Sr6AlInO2 (Fm-3m), -1.5% isotropic strain within the (001) plane by PET-MAD-S 1.6 (machine-learned potential) -> mean atomic volume 27.7 Å³ per atom
Se (R-3m), at a pressure of 4 GPa by DFT (LDA) -> mean atomic volume 21.1 Å³ per atom [experiment: Se (P21/c) at ambient pressure: volume = 29.81 Å³/atom (299 K, diffraction)]
Sb2S2Se (Immm) by DFT (LDA) -> mean atomic volume 26.4 Å³ per atom
BaAu2 (P6/mmm) by DFT-r2SCAN -> mean atomic volume 28.4 Å³ per atom [experiment: volume = 27.44 Å³/atom (diffraction)]
SnPtSSe3 (Pm) by rVV10 -> mean atomic volume 23.5 Å³ per atom
rutile WO2 (P4_2/mnm) by DFT (LDA) -> mean atomic volume 10.8 Å³ per atom [experiment: WO2 (P21/c): volume = 11.09 Å³/atom (diffraction)]
Ba4Pt2AuZn (P-6m2), +1.6% biaxial strain in the (11-20) plane by DFT-r2SCAN -> mean atomic volume 40.3 Å³ per atom
HgPtF6 (R-3) by MACE-MPA-0 (machine-learned potential) -> mean atomic volume 15.1 Å³ per atom
BiSeI (P2_1/m) by SevenNet-0+D3(BJ) (machine-learned potential) (remark: doubtful: it relaxed to a cell whose proportions differ from the given one's by over 8%) -> mean atomic volume 33.8 Å³ per atom [experiment: BiSeI (Pnma): volume = 32.34 Å³/atom (293 K, diffraction)]
C2N2Se3 (Pnma), at a pressure of 2 GPa by r2SCAN+D4 -> mean atomic volume 19.0 Å³ per atom [experiment: C2N2Se3 (Pnma) at ambient pressure: volume = 21.99 Å³/atom (diffraction)]
HfRh5 (Cmmm) by DFT-PBEsol -> mean atomic volume 14.4 Å³ per atom
CoNiAl2 (Pmma) by DFT-PBEsol -> mean atomic volume 11.5 Å³ per atom
RbPuCO5 (P6_3/mmc) by LDA+U (remark: doubtful: it relaxed to a cell whose proportions differ from the given one's by over 8%) -> mean atomic volume 13.8 Å³ per atom
Ge2SnS3 (P-3m1) by B3LYP -> mean atomic volume 22.8 Å³ per atom
Hf2Zr2C3O (R-3m), at a pressure of 10 GPa by DFT-HSE06 -> mean atomic volume 12.0 Å³ per atom
NaCu2VS4 (P-42m), uniaxially strained by +2.4% along [110] by DFT-r2SCAN -> mean atomic volume 24.9 Å³ per atom
Fe6AlSnC2 (Fm-3m) by MACE-MPA-0 (machine-learned potential) -> mean atomic volume 11.1 Å³ per atom
AlO (Imm2), -1% isotropic strain within the (010) plane by LAK -> mean atomic volume 14.5 Å³ per atom
Ba2LaTaO6 (R-3) by DFT-HSE06 -> mean atomic volume 16.1 Å³ per atom
Na2MnSnSe4 (I-4), uniaxially strained by +1.2% along [001] by PET-OMat-S (machine-learned potential) (remark: doubtful: it relaxed to a cell whose proportions differ from the given one's by over 8%) -> mean atomic volume 30.2 Å³ per atom
In2Te5 (Cmc2_1) by r2SCAN+rVV10 -> mean atomic volume 35.2 Å³ per atom [experiment: In2Te5 (C2/c): volume = 35.19 Å³/atom (diffraction)]
gamma-glycine (C2H5NO2) (P3_1), at a pressure of 1 GPa by HSE06+D3 -> mean atomic volume 7.4 Å³ per atom [experiment: C2H5NO2 (P31) at ambient pressure: volume = 7.71 Å³/atom (100 K, diffraction)]
SrHfPb2O6 (F-43m) by DFT (LDA) -> mean atomic volume 14.0 Å³ per atom
Nb4Ru5Pt (C2/m) by DFT-HSE06 -> mean atomic volume 15.3 Å³ per atom